DFT results

Formula & Space group & System & measured & Functional & Remark & Theoretical band gap [eV] \\
\hline
chromium triiodide (CrI$_3$) & - & two-dimensional (2D) nanosheet & - & DFT (LDA) & - & 1.15 \\
ordered Hf$_{0.2}$Ti$_{0.8}$S$_{0.6}$Se$_{1.4}$ & P3m1, #156 & under biaxial strain of +2.4% in the (0001) plane & - & DFT (LDA) & - & 0.00 \\
ordered CdW$_{0.5}$Mo$_{0.5}$O$_4$ & P2, #3 & uniaxially strained by -2.4% along [001] & - & DFT-HSE06 & - & 3.93 \\
ordered Mg$_{0.5}$Zn$_{0.5}$F$_2$ & Cmmm, #65 & under biaxial strain of -2.25% in the (001) plane & - & PBE+D4 & - & 4.68 \\
ordered In$_{0.5}$Al$_{0.5}$GaO$_3$ & R3, #146 & - & - & PBE0@PBE & - & 4.66 \\
tellurium dioxide (TeO$_2$) & P2$_1$2$_1$2$_1$, #19 & - & TeO2 (α, P41212): optical gap = 3.75 eV & HSE06@PBE & - & 4.12 \\
ordered RuGe$_{0.25}$Si$_{0.75}$ & R3, #146 & - & - & DFT (LDA) & - & 0.17 \\
PbCdSeTe & R3m & - & - & DFT-HSE06 & - & 0.50 \\
ordered In$_{0.5}$Ga$_{0.5}$S & P-6m2, #187 & - & - & HSE06@PBE & - & 1.81 \\
Ge3Si5 & Amm2 & +4.5% biaxial strain in the (001) plane, other dimensions held & - & WC & doubtful: the gap is so narrow that the bands may be crossed or inverted & 0.14 \\
Ca1 Mo1 O6 Ti1 & P312, #149 & uniaxially strained by +2% along [0001] & - & B3LYP & - & 4.38 \\
cobalt(II) telluride (CoTe) & P6$_3$/mmc, #194 & under biaxial strain of +1.5% in the (0001) plane & - & r2SCAN+SOC & - & 0.00 \\
In1 Rb1 Te2 & I4/mcm, #140 & - & - & HSE06@PBE & - & 1.73 \\
ordered BaIn$_{0.5}$Ga$_{0.5}$O$_2$F & I4/mmm, #139 & - & - & DFT-PBE & - & 1.58 \\
Pt1 S2 Se2 Zr1 & - & two-dimensional (2D) nanosheet, ε$_{biax}$ = +0.75% in plane & - & HSE06@PBE & - & 1.29 \\
Ti2PdRuSi4 & Pm & at 3 GPa & - & DFT-PBE & - & 0.00 \\
zinc-blende ZnS & F-43m, #216 & uniaxially strained by +1% along [110] & unstrained ZnS (zinc blende, F-43m): band gap = 3.7 eV & GW (G0W0@PBE) & - & 3.08 \\
Sc & Fm-3m & - & Sc (P63/mmc): band gap = 0 eV (a metal, no gap) & DFT-PBE & - & 0.00 \\
ordered Ga$_{0.75}$Al$_{0.25}$P & Amm2, #38 & under 6 GPa & - & HSE06@PBE & - & 2.16 \\
As3 Bi1 Ga4 & Pmm2, #25 & +1.5% biaxial strain in (001), no Poisson relaxation & - & LAK & - & 0.00 \\
strontium chloride (SrCl$_2$) & Pnnm, #58 & - & SrCl2 (Fm-3m): band gap = 7.5 eV & DFT (LDA) & - & 4.97 \\
InCu7O4 & C2/m & +2.25% biaxial strain in the (001) plane & - & revTPSS & - & 0.48 \\
ordered Mg$_{0.5}$Zn$_{0.5}$O & P3m1, #156 & under biaxial strain of +3% in the (0001) plane & Mg0.5Zn0.5O (alloy): band gap = 4.5 eV (film) & DFT (LDA) & - & 1.72 \\
wurtzite GaSb & P63mc & +3.6% biaxial strain in the (0001) plane & GaSb (P63mc): band gap = 0.84 eV (nanostructure, monochromated valence EELS onset) & DFT-PBEsol & - & 0.00 \\
C1 N4 Ta2 V3 & P3m1, #156 & - & - & DFT-r2SCAN & - & 0.00 \\
ordered GeS$_{0.25}$Se$_{0.75}$ & Pmm2, #25 & - & GeS0.25Se0.75 (alloy, Pnma): band gap = 1.27 eV (nanostructure, diffuse reflectance) & PBE0@PBE & - & 1.38 \\
Cr1 N6 Ta3 Zr2 & P3m1, #156 & fixed Ta$_3$Mo$_2$CrN$_6$ cell & - & LAK & - & 0.00 \\
AgAuF4 & I4/mcm & - & - & DFT-r2SCAN & doubtful & 1.03 \\
6H-silicon carbide & P6$_3$mc, #186 & [11-20]–[0001] shear strain: +3.6% & unstrained SiC (6H, P63mc): band gap = 3.0 eV (UV-Vis-NIR transmission) & HSE06@PBE & - & 2.78 \\
rhombohedral antimony triselenide & - & - & Sb2Se3 (orthorhombic, Pnma): band gap = 1.2 eV & r2SCAN+D3(BJ) & - & 0.15 \\
Al1 Ga1 N3 Sc1 & Imm2, #44 & - & - & DFT-HSE06 & - & 2.95 \\
Al3 As2 Sb1 & P3m1, #156 & under biaxial strain of -1.5% in the (0001) plane & - & B3PW91 & - & 1.79 \\